DFT results

When an ultrathin sheet of BiTeCl [P6₃mc, no. 186] (4 layers) is calculated with r2SCAN+D3(BJ), the computed band gap is 0.0 eV. In experiments on bulk BiTeCl (polar hexagonal layered, P63mc), the band gap is 0.7 eV (optical spectroscopy).
When Au2Pb [I41/amd] is calculated with GGA-PBEsol, the computed band gap is 0.0 eV. Measurements on Au2Pb (Fd-3m) find a band gap of 0 eV (a metal, no gap).
When a sheet of Sn2Ge2SeTe3 [Pm] (2 layers) is calculated with LDA (remark: doubtful: the gap is so narrow that the bands may be crossed or inverted), the computed band gap is 0.1 eV.
When a (112̄0)-oriented surface of ScAlN₂ [P3m1, no. 156] (6.7 Å film) is calculated with GGA-PBEsol, the computed band gap is 2.3 eV.
We ran HSE on a sheet of Ga3Te2Se and found that its computed band gap is 2.3 eV.
We ran r²SCAN on a (010)-oriented surface of CdHgZn₂S₄ [Cm, no. 8] (5.9 Å film) and found that its computed band gap is 2.4 eV.
When an ultrathin sheet of WSTe [Pm, no. 6] (2 layers) is calculated with r2SCAN+rVV10, the computed band gap is 0.0 eV.
When the (001) surface of MgC2 [I4/mmm] (14.1 Å film) is calculated with HSE06@PBE, the computed band gap is 3.5 eV.